CeCu2Si2 (I4/mmm, no. 139) | OFR2 | modulus of elasticity in shear (isotropic): 75.1 GPa | Young's modulus of a randomly oriented polycrystal: 188 GPa | Poisson's ratio of a randomly oriented polycrystal: 0.249 | stiffness matrix element C11: 224 GPa | stiffness matrix element C12: 55.7 GPa | stiffness matrix element C13: 89.9 GPa
cubic perovskite F3MnRb | revPBE | calculated E_gap: 3.12 eV
chalcopyrite As2CdSn (I-42d, no. 122) | PBE+D3 | calculated E_gap: 0.00 eV; vs lab value: band gap = 0.26 eV
AsNaS2 (P2_1/c, no. 14), r2SCAN-optimized structure | CAM-B3LYP | calculated E_gap: 4.64 eV; vs lab value: band gap = 2.23 eV
CdI2-type I2Mg (P-3m1, no. 164) | revTPSS (remark: it relaxed far from the starting structure) | calculated minimum vertical gap between the valence and conduction bands: 4.27 eV
orthorhombic La4Ni3O10 (Cmce, no. 64) | HSEsol | enthalpy of formation: -2.68 eV atom⁻¹
2H-Se2W | PBE+D3 | maximum Gamma-point phonon wavenumber with the LO-TO correction: 306 cm^-1
Pd3Si (Pnma) | r²SCANh | lattice parameter a: 5.840 Å | unit cell dimension b: 7.537 Å | c: 5.239 Å; vs lab value: a = 5.735, b = 7.555, c = 5.26 Å (diffraction, on the paper's own axes)
chalcopyrite CuGaS2 | PBE | K0: 75 GPa; vs lab value: bulk modulus = 96 GPa (chalcopyrite)
K2Mo3O10 (C2/c, no. 15) | HSEsol | enthalpy of formation: -2.06 eV atom⁻¹
CuP2 (P2_1/c, no. 14), r2SCAN-optimized structure | LC-ωPBE | calculated minimum vertical gap between the valence and conduction bands: 6.12 eV
Au (Fm-3m) | rev-vdW-DF2 | V/N: 17.6 Å^3/atom; vs lab value: volume = 16.88 Å³/atom (293 K, diffraction)
rock-salt SrTe (Fm-3m, no. 225), geometry optimized at the r²SCAN+rVV10 level | HSE06 with spin-orbit coupling | calculated E_gap: 2.14 eV; vs lab value: smallest direct gap = 3.6 eV (optical spectroscopy)
B2 HfRu | OFR2 | V/N: 16.6 Å^3/atom; vs lab value: volume = 16.77 Å³/atom (diffraction)
calcite (CCaO3) | B3LYP, Reuss's bound, as under hydrostatic pressure | K0: 74 GPa; vs lab value: bulk modulus = 76.8 GPa (calcite, isotropic polycrystal average)
NaCl-type LaS | BLYP (remark: the same as its TO mode, since it is a metal in this method) | longitudinal-optical (LO) phonon frequency at the Brillouin zone center: 232 cm^-1
Re2O7 (P212121) | BLYP (remark: it relaxed far from the starting structure) | lattice parameter a: 5.744 Å | unit cell dimension b: 13.501 Å | c: 25.308 Å; vs lab value: a = 5.448, b = 12.508, c = 15.196 Å (diffraction, on the paper's own axes)
m-HfO2, r2SCAN-optimized structure | r²SCANh | calculated minimum vertical gap between the valence and conduction bands: 5.54 eV; vs lab value: smallest direct gap = 5.61 eV (monoclinic, powder, 300 K, diffuse reflectance)
RbTbSe2 (R-3m), on the r2SCAN+rVV10 structure | DD-RSH-CAM (remark: 4f levels left out) | calculated minimum vertical gap between the valence and conduction bands: 4.11 eV
LiNO3 (R-3c, no. 167) | B3LYP | calculated minimum vertical gap between the valence and conduction bands: 5.81 eV
cubic O3Sc2 (Ia-3, no. 206) | B3LYP | stiffness matrix element C33: 284 GPa | stiffness matrix element C44: 91.9 GPa | stiffness matrix element C66: 91.9 GPa
B4K2O7 (P-1, no. 2) | LAK | calculated minimum vertical gap between the valence and conduction bands: 5.29 eV
wurtzite-derived N3PZn2 | SCAN | calculated E_gap: 3.09 eV; vs lab value: band gap = 4.2 eV (powder, N K-edge X-ray emission and absorption spectroscopy)
Zn2Te3O8 (C2/c) | PBEsol | lattice parameter a: 12.590 Å | unit cell dimension b: 5.206 Å | c: 11.708 Å | crystallographic angle β: 99.60 °; vs lab value: a = 12.681, b = 5.2, c = 11.786 Å (single crystal, single-crystal X-ray diffraction, on the paper's own axes)
B11Li6O22Rb5 (C2, no. 5) | HSE06+D3 | calculated E_gap: 6.23 eV
hcp Mg (P6_3/mmc, no. 194) | MS2 | lattice parameter a: 3.153 Å | c: 5.228 Å; vs lab value: a = 3.2 Å (hcp)
β-B2HfO5 | B3LYP | K0: 230 GPa; vs lab value: bulk modulus = 223 GPa (single crystal, synchrotron single-crystal X-ray diffraction in a diamond anvil cell)
Yb (Fm-3m, no. 225) | LDA | lattice parameter a: 4.915 Å; vs lab value: a = 5.46 Å (fcc, 298 K)
scheelite-type BaWO4 (I41/a) | PBE | calculated minimum vertical gap between the valence and conduction bands: 4.74 eV
orthorhombic I (Cmce, no. 64) | r²SCAN+rVV10 | atomization energy per atom: 1.45 eV atom⁻¹; vs lab value: cohesive energy = 1.107 eV per atom (atomization enthalpy at 298 K)
ThO2 (Fm-3m) | HSE06 | V/N: 14.5 Å^3/atom; vs lab value: volume = 14.63 Å³/atom (diffraction)
CaO11Ta4 (P6_322, no. 182) | optB86b-vdW | V/N: 13.0 Å^3/atom; vs lab value: volume = 12.84 Å³/atom (diffraction)